DFT-HSE06 gives NaBaZrTaO6 in F-43m a calculated minimum direct energy gap of 4.253 eV.
MACE-MPA-0 (machine-learned potential) predicts that K2OsCl4Br2 in Imm2 (external pressure of 1 GPa) has a mean atomic volume of 27.9 Å³/atom.
DFT-PBEsol gives Fe5Co4Pd in P4/mmm a mean atomic volume of 11.4 Å³/atom.
DFT-PBEsol predicts that Sc5GaN6 in C2/m (remark: doubtful: the gap is so narrow that the bands may be inverted) has a CBM effective mass of 0.26 m₀.
DFT-r2SCAN gives Cs2HgTe in Fm-3m a calculated VBM–CBM gap of 2.10 eV.
rev-vdW-DF2 gives ZrSn2S2Se4 in P3m1 a mean atomic volume of 24.8 Å³/atom.
MACE-MPA-0 (machine-learned potential) gives zinc-blende HgSe in F-43m (+3% isotropic strain within the (001) plane) (remark: without LO-TO splitting) a top zone-centre optical mode of 104 1/cm. In experiments on unstrained HgSe (F-43m), the highest zone-centre phonon is 133 cm⁻¹ (90 K, Raman scattering).
DFT-r2SCAN predicts that Ca2MnGeO5 in Cm has a magnetic moment per atom of 0.18 Bohr magnetons per atom.
DFT-r2SCAN predicts that Sr3Cr2InO8 in Pmm2 has a magnetic moment per atom of 0.00 Bohr magnetons per atom.
DFT-PBE gives Cu2Br3 in R-3c (remark: doubtful) a mean atomic volume of 22.7 Å³/atom.
DFT-r2SCAN predicts that Sn4S3Se in C2/m has a mass per unit volume of 5.355 g cm⁻³, an average nearest-neighbor distance ⟨dNN⟩ of 2.908 Å, an a of 13.76 Å, a cell length b of 4.147 Å, a c lattice constant of 7.173 Å and a conventional unit cell angle β of 99.92 deg.
RPBE gives a freestanding sheet of W2Se3Te (ε_biax = +3.2% in plane) (remark: doubtful) an ionization potential of 4.76 eV.
DFT-PBE gives 2H-SiC in P63mc a relative energy E_rel (reference: R3m structure) of 3.26 meV per atom.
DFT (LDA) predicts that a freestanding sheet of BiSbTe3 has a hole conductivity effective mass (directional harmonic mean) of 0.535 m₀.
DFT-r2SCAN gives ZrSn3C4 in P-43m (+1.5% uniaxial strain along [001]) a calculated VBM–CBM gap of 1.97 eV.
optB88-vdW predicts that La2Cl3I3 in Amm2 (remark: doubtful) has a hole conductivity effective mass (directional harmonic mean) of 0.881 m₀.